## GaP, (110)-oriented surface, d_slab = 7.7 Å
rSCAN results
calculated band gap: 1.48 eV
experimental value: GaP (F-43m): band gap = 2.24 eV (p-type)

## MgGeO₃ in R32
PBE+D3(BJ) results
calculated band gap: 2.59 eV
experimental value: MgGeO3 (Pbca): optical gap = 5.68 eV (polycrystal, 295 K, diffuse reflectance)

## PtPb in P63/mmc, (10-10) surface, 7.5 Å film
DFT (PBE) results
calculated band gap: 0.00 eV

## β-Si3N4 in P63/m, (0001) surface, 4.4 Å film
DFT (PBE) results
calculated band gap: 1.26 eV
experimental value: bulk Si3N4 (amorphous): band gap = 5.0 eV (298 K)

## tetragonal HfO₂
PBE0@PBE results
calculated band gap: 7.07 eV
experimental value: HfO2 (phase not stated): band gap = 5.8 eV (approximate value)

## Tl₂TiF₆ in P3̄m1
DFT (PBE) results
calculated band gap: 3.98 eV

## InGa₂Al₂As₅ in Cm
PBE+D3(BJ) results
calculated band gap: 0.48 eV

## Al₄AsP₃ in P4̄3m
DFT (PBEsol) results
calculated band gap: 1.16 eV

## AlSb, (110)-oriented surface, d_slab = 4.4 Å
HSE06@PBE results
calculated band gap: 1.98 eV
experimental value: bulk AlSb (zincblende, F-43m): band gap = 1.63 eV

## SnSi₄Ge₁₁ in Pm
HSE06 hybrid DFT results
calculated band gap: 0.66 eV

## rhombohedral Sb₂Se₃ in R3̄m, nanosheet, thickness 1 layer
optB88-vdW results
calculated band gap: 0.62 eV
experimental value: bulk Sb2Se3 (orthorhombic, Pnma): band gap = 1.2 eV (0 K, approximate)

## NiZnSn2 in P-3m1, (10-10) surface, 11.0 Å film
DFT-LDA results
calculated band gap: 0.00 eV

## TiCo₂Hg in Fm3̄m
RPBE results
calculated band gap: 0.00 eV

## TlSe in P6₃/mmc
PBE+D3(BJ) results
calculated band gap: 0.00 eV
experimental value: TlSe (I4/mcm): band gap = 0.74 eV (298 K)

## GaBNP in R3m, (112̄0)-oriented surface, d_slab = 4.8 Å
PBE+D4 results
calculated band gap: 0.48 eV

## ZnSe, thin film exposing the (110) face, approximately 12 Å thick
GLLB-SC results
calculated band gap: 2.86 eV